PBEsol gives K5AuP2 (space group R-3m) a mean electron mass of 0.27 electron masses.
PBEsol gives CoNiCu3 (space group R3m) a volume of 11 Å³ per atom.
r2SCAN predicts that a thin (10-10)-oriented layer of MoVC2 (about 10 Å thick, with Si for the outermost C) has a calculated band gap of 0.0 eV.
PBEsol predicts that neutral Bi on the Sb site (Bi_Sb) (site 1 of 2) in Y6As2Sb3Bi (space group P-1) (36-atom cell, from the pure elements) has a defect formation energy of 0.6 eV.
r2SCAN+SOC predicts that MoRu2 (space group C2/m) has a density of states within about 0.2 eV of the Fermi level of 0.786 states/eV per atom.
r2SCAN+D3(BJ)-ATM predicts that the (010) surface of wolframite-type MgMoO4 (space group P2/c) (17.1 Å film) has an electron affinity of 4.1 eV.
vdW-DF2 predicts that neutral Al on the Hf site (Al_Hf) in Hf2PdAl3 (space group P63/mmc) (36-atom cell, from the pure elements) (remark: doubtful: it includes the strain energy of another functional's geometry) has a defect formation energy of 0.5 eV.
r2SCAN gives S substituting for Se in NiSeO4 (space group Cmcm) (1 in 6) a lattice constant a of 5.382 Å, a lattice constant b of 8.082 Å, a lattice constant c of 6.300 Å, a mean distance from the doped site to its 4 nearest neighbours of 1.484 Å and a change in volume per atom of -1.424 %.
MS-B86bl predicts that Ga3Al19In2Sb24 (space group P31m) (close pair) (remark: doubtful: it includes the strain energy of another functional's geometry) has an interaction energy of the pair (negative for attraction) of 0.069 eV.
PET-OMat-S (machine-learned potential) gives a neutral Y vacancy (next to 5 Al, 6 Y and 4 Zn) in Y3Zn2Al3 (space group Cmcm) (48-atom cell, from the pure elements) a defect formation energy of 2.5 eV.
r2SCAN predicts that a Fe dopant on a Mo site (Fe_Mo) (next to 1 Mo, 3 Ta and 4 W) in Ta2W3Mo4 (space group P-3m1) (1 in 16) has a density of states within about 0.4 eV of the Fermi level of 0.439 states/eV per atom, a spin polarisation near the Fermi level of 8.56 % and a largest spin moment on one atom of 2.519 μB.
TM gives delafossite ScAgO2 (space group R-3m) a calculated widest gap near the Fermi level of 2.184 eV and a calculated gap between filled and empty levels of 2.184 eV. In experiments on it, the optical gap is 3.8 eV (powder, diffuse reflectance).
r2SCAN predicts that a Mn dopant on a Nb site (Mn_Nb) in cubic BaNbO3 (12.5% Mn) has a lattice constant a of 4.106 Å, a mean distance from the doped site to its 6 nearest neighbours of 2.148 Å and a change in volume per atom of 0.421 %.
PBEsol predicts that a Ru dopant on an Ir site (Ru_Ir) in IrN2 (space group P21/c) (1 in 12) (remark: doubtful: the cell isn't fully relaxed) has a substitution energy of 0.1 eV.
PBEsol gives the (010) face of MoPt5 (space group Cmmm) (17.7 Å film) a surface energy of 2.0 J/m².
HISS predicts that the (11-20) face of Ga5PAs3Sb (space group R3m) (6.1 Å film) has an ionization potential of 5.6 eV.
r2SCAN+D4+SOC gives Au2AgAlTe4 (space group I-42m) a density of states within about 0.4 eV of the Fermi level of 0.518 states/eV per atom.
r2SCAN gives Au8In2SnPbSb4 (space group Cmmm) a density of 11.63 g/cm³, a mean distance to the nearest neighbour of 2.827 Å, a lattice constant a of 8.129 Å, a lattice constant b of 11.48 Å, a lattice constant c of 8.013 Å and a mean distance from Sn to its 6 nearest neighbours of 2.815 Å.
r2SCAN predicts that the (010) face of NbCuSn (space group Pnma) (7.8 Å film) has a work function of 4.3 eV.
HSE06 predicts that the (100) face of Hf2Ge (space group I4/mcm) (9.8 Å film) has a density of states within about 0.2 eV of the Fermi level of 0.473 states/eV per atom.
r2SCAN gives a Fe dopant on a Cu site (Fe_Cu) in Nb4Cu3 (space group Cmmm) (1 in 12) a density of states within about 0.4 eV of the Fermi level of 0.877 states/eV per atom.
HSE06 predicts that the (11-20) face of Gd2Tl (space group P63/mmc) (5.4 Å film) (remark: doubtful: it includes the strain energy of another functional's geometry) has a surface energy of 0.8 J/m².
HSE06 predicts that Y3Pd2 (space group P4/mbm) has a density of states within about 0.4 eV of the Fermi level of 0.770 states/eV per atom.
PBEsol gives a Pb dopant on a Hf site (Pb_Hf) in 1T-HfSe2 (space group P-3m1) (1 in 9) (remark: doubtful: it includes the strain energy of another functional's geometry) a substitution energy of 4.3 eV.